Computed values

PBE predicts that GaAlN2 in P3m1 has a cell parameter a of 3.171 Å, a c lattice constant of 5.143 Å, a theoretical density of 4.624 g/cm^3, an avg. NN distance r<sub>NN</sub> of 1.922 Å and a closest atom–atom distance of 1.908 Å. PBE predicts that a neutral missing nitrogen atom (next to 5 Ta) in orthorhombic Ta<sub>5</sub>NbC<sub>3</sub>N<sub>3</sub> in Imm2 (36-atom simulation cell) has a density of states N(E) averaged over approximately E<sub>F</sub> ± 0.4 eV of 0.330 states/eV per atom. SevenNet-0 (machine-learned potential) predicts that HfZrTiN3 in C2 has a cell volume per atom of 11 Å³ per atom. SCAN gives tetragonal BaSrZrSnO<sub>6</sub> in I-4 (remark: doubtful) a direction-averaged hole mass m<sub>h</sub> (harmonic mean) of 1.898 m_e. mBJ gives chlorine-site sulfur in rhombohedral Ba<sub>2</sub>PCl in R-3m (substituted fraction x = 1/7) a calculated widest band gap in the vicinity of the Fermi level of 1.765 eV and a calculated energy of the lowest unoccupied state relative to the highest occupied state of 0.000 eV. PBE predicts that the (100) surface of orthorhombic Ag<sub>2</sub>CuSn in Pmmn (9.4-Å-thick slab) has an E<sub>surf</sub> of 0.6 J/m2. revPBE gives the (11-20) surface of RhCo in P-6m2 (6.6 Å film) a WF of 3.9 eV. Experimentally, CeO2 (Fm-3m) has an electron affinity of 4 eV (from conduction band minimum versus vacuum). r2SCAN predicts that the (100) surface of tetragonal ceria in I4<sub>1</sub>/amd (8.5-Å-thick slab) has an electron affinity χ of 3.6 eV. LDA gives platinum-site palladium in orthorhombic platinum silicide (substituted fraction x = 1/16) (remark: doubtful: it includes the strain energy of another functional's geometry) a substitution energy E<sub>sub</sub> of 0.2 eV. r2SCAN+D4 gives a sheet of AsPS3 in P21/c (2 layers) a calculated band-gap energy of 2.1 eV. When Rh2S3 (Pbcn) is measured, the formation enthalpy is -260 kJ/mol (298 K, thermochemical tables). PET-OMAD-S+D3(BJ) (machine-learned potential) gives rhombohedral rhodium(III) sulfide in R-3c an E<sub>form</sub> of -0.7 eV atom⁻¹. PBE predicts that the (11-20) surface of wurtzite aluminum nitride (9.4-Å-thick slab) has an avg. NN distance r<sub>NN</sub> of 1.857 Å, a slab thickness between the outermost nuclei of 7.832 Å and a closest atom–atom distance of 1.802 Å. r2SCAN predicts that a neutral missing oxygen atom in monoclinic potassium perrhenate in C2/c (24-atom supercell, referenced to the pure elements) (remark: doubtful: it includes the strain energy of another functional's geometry) has an energy of formation of 4.0 eV. rev-vdW-DF2 predicts that the (100) surface of LiSbTe2 in P-421m (3.7 Å film) has a WF of 5.0 eV. PBE gives the (11-20) surface of GaVGe2 in P3m1 (4.1 Å film) a density of states N(E) averaged over approximately E<sub>F</sub> ± 0.2 eV of 0.541 states/eV per atom. vdW-DF-cx gives the (100) surface of tetragonal Li<sub>3</sub>In in I4/mmm (8.4-Å-thick slab) (remark: doubtful: it includes the strain energy of another functional's geometry) an E<sub>surf</sub> of 0.7 J/m2. r2SCAN+D3(BJ) predicts that tantalum-site bismuth in 1T-tantalum disulfide (dopant: Bi, 11.1%) has a cell parameter a of 3.463 Å, a c lattice constant of 5.843 Å, an average distance from the impurity site to the 6 nearest atoms of 2.660 Å and a relative change in volume per atom of 4.545 %. r2SCAN+D3(BJ) gives a freestanding sheet of monoclinic ThTe<sub>2</sub>I<sub>2</sub> in C2/m (1L nanosheet) a valence band maximum below the vacuum level of 5.7 eV. PBEsol gives a neutral Sc vacancy (13-fold site) in Sc2CS in R3m (28-atom cell) a net μ<sub>spin</sub> per cell of 2.999 μB. In experiments on TiO2 (P42/mnm), the ionisation energy is 7.36 eV (single crystal, (001) face, photoelectron spectroscopy). PBEsol gives the (001) surface of orthorhombic titanium dioxide in Pnma (13.5-Å-thick slab) a valence band maximum below the vacuum level of 6.7 eV. PBE gives a freestanding sheet of TaMoSe<sub>4</sub> a WF of 5.4 eV. SevenNet-0+D3(BJ) (machine-learned potential) gives rhombohedral BiSbSe<sub>2</sub>Te in R3m a cell volume per atom of 29 Å³ per atom. PBEsol gives AlInGa2O6 in R3 a calculated band-gap energy of 2.6 eV. PBEsol predicts that aluminum-site mercury in tetragonal cuprous aluminum tetrachloride in P-42c (substituted fraction x = 1/4) has a net μ<sub>spin</sub> per cell of 0.999 μB and a largest atomic spin magnetic moment of 0.179 μB.